DFT results

Formula  Space group  System  Method  Result  experiment
HgK4P2  #166  Na-on-K substitution (NaK) (10-fold site), 1/16 substitution  MACE-MPA-0 (machine-learned potential)  substitution energy 0.24 eV  -
ordered Ba0.25Sr0.75Si2  #155  -  PET-MAD-S 1.6 (machine-learned potential)  shear modulus (Hill average) 28.74 GPa; Young's modulus (Hill average) 74.08 GPa; highest zone-centre vibration of the computed cell 391.2 cm⁻¹; energy of mixing from BaSi2 and SrSi2 in the P4332 structure 1.571 meV/atom; Poisson's ratio (Hill average) 0.289; longitudinal speed of sound in a polycrystal 5.160 km/s  -
rhombohedral indium(II) selenide  -  free-standing 2D crystal, 1-layer slab  r²SCAN+D3(BJ)  electron affinity 4.21 eV  InSe (layered, R3m): electron affinity = 4.45 eV (few layers)
ordered ZrSi0.5Ge0.5 (100)  #31  film 5.7 angstroms in thickness  PET-MAD-S 1.6 (machine-learned potential)  surface energy 1.77 J/m2  -